Computed values

r2SCAN run on rutile CrO2 (P42/mnm), (100) surface, 8.8 Å film finished: surface energy σ = 1.3 J m-2
PBEsol run on Pd5 Zn1 (P-62m) finished: volume per atom = 14 A^3/atom
MS0 run on SrSi2-type barium disilicide, Be_Si, with 6.25% beryllium (remark: doubtful: the moment doesn't fit the electron count, so bands are partly filled on this k-mesh) finished: total spin moment m_s of the cell = 0.889 μ_B, max. atomic spin moment m_s = 0.101 μ_B
optB88-vdW run on Ni5SnGe (P4/mmm), As substituting for Ge, 1 in 4 (remark: doubtful: it includes the strain energy of another functional's geometry) finished: substitutional energy = 0.0 eV
PBEsol run on In1 Rh1 Y1(10-10) surface (P-62m), 19.2 Å thick film finished: surface energy σ = 1.4 J m-2
PET-MAD-S 1.6 (machine-learned potential) run on BaAgSi (P213) (remark: without LO-TO splitting) finished: highest phonon wavenumber at q = 0 (without LO–TO splitting) = 280 cm^-1
PBEsol run on Hf6 V1 Zn5(010) surface (Cmmm), 6.9 Å thick film finished: magnetic moment = 0.0 Bohr magnetons per atom
PBEsol run on Cu4 Li1 Zn4 (I4/mmm) finished: volume per atom = 12 A^3/atom
PBEsol run on cadmium diphosphide (CdP2) (Pna21), Fe_Cd, on 1 of 8 sublattice sites finished: total spin moment m_s of the cell = 4 μ_B, max. atomic spin moment m_s = 2.859 μ_B
BEEF-vdW run on chalcopyrite copper aluminium diselenide, Zn_Cu, on 1 of 10 sublattice sites finished: computed largest gap near E_F = 1.042 eV, computed energy of the lowest unoccupied state relative to the highest occupied state = 0.000 eV; vs measured: undoped CuAlSe2 (I-42d): band gap = 2.67 eV (direct)
HSE06 run on Ga3 Pt1 Zr4 (Pmm2), neutral Ga_i, 32-atom supercell, elemental reference states (remark: doubtful: it includes the strain energy of another functional's geometry) finished: defect formation energy = 1.4 eV
HSEsol run on Zr4CuSe4S4 (F-43m), (001) surface, 15.6 Å film finished: computed band gap E_g = 0.0 eV
LDA run on Y3Al (Pm-3m) finished: average DOS within approximately ±0.2 eV of the Fermi level = 1.242 states/eV per atom, ⟨v_F⟩ = 2.912 10⁵ m/s
BEEF-vdW run on Ag1 In1 S4 Sb1 (Imma) finished: E_f = -0.3 eV per atom
PBEsol run on L21 TiFe2Si(110) surface, 4.0 Å thick film (remark: doubtful) finished: work function φ = 4.4 eV
r2SCAN run on LaAlGe2 (Cmcm) finished: E_f = -0.6 eV per atom
LDA run on Ge1 Sc2(001) surface (P4/nmm), 22.3 Å thick film finished: work function φ = 3.3 eV
r2SCAN run on Cu3 S2 Tl1 (C2/m) finished: volume per atom = 18 A^3/atom
r²SCAN+rVV10 run on Fe1 La2 O6 Zn1 (R-3), neutral Fe_Zn, 40 atoms per supercell finished: average DOS within approximately ±0.4 eV of the Fermi level = 0.161 states/eV per atom, DOS spin polarization near E_F = 54.71 %, total spin moment m_s of the cell = 21.99 μ_B, max. atomic spin moment m_s = 3.717 μ_B
SevenNet-l3i5+D3(BJ) (machine-learned potential) run on Sn3PtS4Se4 (Pm), neutral O interstitial, 24-atom cell, from the pure elements finished: defect formation energy = -1.1 eV
r²SCAN+rVV10 run on Cu1 In1 Nb1 Rh1(110) surface (F-43m), 4.4 Å thick film finished: surface energy σ = 1.9 J m-2
OFR2 run on MoCo2Pt (I-4m2) finished: magnetic moment = 0.6 Bohr magnetons per atom
HSE06@PBE run on BYNO (Ba2YNbO6) (Fm-3m), (110) surface plane, 8.9 Å thick film finished: EA = 2.7 eV
PET-OMat-S (machine-learned potential) run on Ca2AuN (Cmcm) finished: E_f = -0.8 eV per atom
RS-DDH run on TeO3 (R-3c) finished: computed largest gap near E_F = 3.435 eV, computed energy of the lowest unoccupied state relative to the highest occupied state = 3.435 eV; vs measured: band gap = 3.25 eV (VF3-type rhombohedral (phase I, beta-TeO3), powder)
DSH run on beta-yttrium pyrosilicate (C2/m) finished: computed largest gap near E_F = 8.547 eV, computed energy of the lowest unoccupied state relative to the highest occupied state = 8.547 eV
r2SCAN run on Co2 Ge2 Ru4 Si1 (Amm2) finished: computed band gap E_g = 0.0 eV
r²SCAN-L run on Mo2 Ta5 W5 (C2/m), neutral V_Ta (next to 2 Mo, 6 Ta and 6 W), 36 atoms per supercell finished: average DOS within approximately ±0.4 eV of the Fermi level = 0.659 states/eV per atom
SevenNet-0+D3(BJ) (machine-learned potential) run on SrMgBiI (R-3m), sheet, 2 layers finished: cleavage energy E_cl = 0.2 J m-2
HSE06 run on As1 Fe1 Mn1 (P-62m), Ge_As (next to 6 Fe and 3 Mn), on 1 of 9 sublattice sites (remark: doubtful: it includes the strain energy of another functional's geometry) finished: substitutional energy = -0.1 eV
MACE-MPA-0 (machine-learned potential) run on Na4 O4 Pt1 (I4/m) finished: isotropic shear modulus μ (Hill approximation) = 17.17 GPa, polycrystalline Young's modulus (Hill) = 44.80 GPa, C11 = 49.19 GPa, C12 = 17.91 GPa, C13 = 35.48 GPa, C33 = 111.6 GPa
SevenNet-0 (machine-learned potential) run on S2 Sc5(001) surface (C2/c), 12.4 Å thick film finished: surface energy σ = 1.0 J m-2